Calculations on ordered InP0.25As0.5Sb0.25 (space group Amm2, #38) (applied [001]–[100] shear of +6.75%) with DFT-PBEsol yield a strain energy of 13.55 meV/atom and a shear stress σ_s of 2.231 GPa.
Calculations on Fe3Ni4Hg (space group Pmmm) (+1.6% biaxial strain in the (001) plane) with WC yield a computed band-gap energy of 0.00 eV.
In the lab, PbSe (Fm-3m) shows a hole mass of 0.34 m_e (300 K). With PW91, we obtain for rock-salt PbSe an orientationally averaged effective hole mass (harmonic average) of 0.125 mₑ.
Experiment gives CuAlO2 (R-3m) a volume of 10.04 Å³/atom (diffraction). With SevenNet-0 (machine-learned potential), we obtain for delafossite CuAlO2 (space group R-3m, #166) a volume per atom of 10.2 Å³/atom.
Calculations on LaZnSbO (space group P4/nmm, #129) with DFT-PBE yield a Hill-averaged shear modulus G_H of 21.05 GPa, a VRH Young's modulus of 56.45 GPa, a C11 of 127.4 GPa, a C12 of 38.13 GPa, a C13 of 36.15 GPa and a C33 of 74.46 GPa.
Calculations on GaSn (space group P63/mmc) with WC yield a D(E) averaged from about 0.2 eV below to about 0.2 eV above E_F of 0.476 states/eV per atom and a Fermi-surface average of v_F of 11.07 10⁵ m/s.
Calculations on LiSbTe2 (space group P-3m1, #164) with HSE06@PBE yield a computed lowest direct band-gap energy E_dir of 1.123 eV.
Calculations on Al3Cu2 (space group P-3m1) with WC (remark: doubtful: it includes the strain energy of another functional's geometry) yield a formation energy of -0.18 eV atom⁻¹.
Calculations on Si3Ge2C3 (space group Cmm2, #35) (+1.5% biaxial strain in (001), no Poisson relaxation) with DFT-HSE06 yield a computed lowest direct band-gap energy E_dir of 0.440 eV.
With DFT-r2SCAN, we obtain for Li4CrF7 (space group F-43m, #216) a magnetic moment per atom of 0.25 μB per atom.
In experiments on In0.5Ga0.5N (alloy, wurtzite, P63mc), the band gap is 1.75 eV (film, 295 K, optical absorption). Calculations on ordered In0.5Ga0.5N (space group Cm, #8) with DFT-PBE yield a computed band-gap energy of 0.35 eV.
Calculations on PdRu3Ge2Si2 (space group Pm, #6) with DFT-r2SCAN yield a volume per atom of 14.3 Å³/atom.
Calculations on BiScSb2Te6 (space group R3m, #160) with MACE-MPA-0 (machine-learned potential) (remark: doubtful: it includes the strain energy of another functional's geometry) yield a formation energy of -0.44 eV atom⁻¹.
With GFN1-xTB (tight binding), we obtain for Mo3ReS5Se3 (space group Cm, #8) (-2.4% isotropic strain within the (100) plane) a D(E) averaged from about 0.4 eV below to about 0.4 eV above E_F of 0.272 states/eV per atom.
With DFT (LDA), we obtain for Li8GeO6 (space group P6_3cm, #185) ([1-100] axis strained uniaxially by +3%) an average transverse strain of -0.714 %.
Calculations on ordered In0.25Ga0.75P (space group R3m, #160) (-1.5% isotropic strain within the (0001) plane) with DFT-PBEsol (remark: without LO-TO splitting) yield a top zone-centre optical mode of 384 1/cm.
With HSE06@PBE, we obtain for KZnP (space group P6_3/mmc, #194) (+1% isotropic strain within the (0001) plane) a computed lowest direct band-gap energy E_dir of 1.647 eV.
Experiment gives Na2SO4 (Fddd) a = 5.868, b = 9.829, c = 12.302 Å (diffraction, on the paper's own axes). Experiment gives unstrained Na2SO4 (Fddd) a density of 2.66 g/cm³ (298 K). Calculations on thenardite (Na2SO4) (space group Fddd) (+2% uniaxial strain along [100]) with DFT (LDA) yield a unit cell dimension a of 5.878 Å, a lattice parameter b of 9.493 Å, a lattice parameter c of 12.03 Å, a calculated density of 2.810 g/cm³, an average distance from each atom to its closest neighbor of 1.709 Å and a minimum distance from Na to its nearest neighbors of 2.272 Å.
Calculations on MgSnO2 (space group P3m1, #156) with HSE06@PBE yield a computed band-gap energy of 0.97 eV.
In experiments on unstrained Bi2Se3 (R-3m), the highest zone-centre phonon is 174.5 cm⁻¹ (single crystal, Raman scattering). With PET-OMat-S+D3(BJ) (machine-learned potential), we obtain for rhombohedral Bi2Se3 (space group R-3m) (+1% biaxial strain in the (0001) plane) (remark: without LO-TO splitting) a top zone-centre optical mode of 173 1/cm.
With PET-OMat-S (machine-learned potential), we obtain for CaZn2 (space group P6/mmm, #191) (at p = 3 GPa) a volume per atom of 20.6 Å³/atom.
With rigid-ion Morse (force field), we obtain for ordered MgGe0.5Si0.5O3 (space group R3, #146) a C44 of 63.83 GPa, a Poisson's ratio (Voigt–Reuss–Hill average) of 0.302, a speed of sound (longitudinal, polycrystalline) of 8.563 km/s, a speed of sound (shear waves, polycrystal) of 4.559 km/s and a Θ_D (elastic) of 714.0 K.
Calculations on CuGaSi (space group P4/nmm, #129) (-3% isotropic strain within the (001) plane) with DFT-r2SCAN yield a computed band-gap energy of 0.00 eV.
With PET-MAD-S 1.6 (machine-learned potential), we obtain for HfZr4NbN6 (space group Cm) (+3% biaxial strain in the (001) plane) a volume per atom of 12.4 Å³/atom.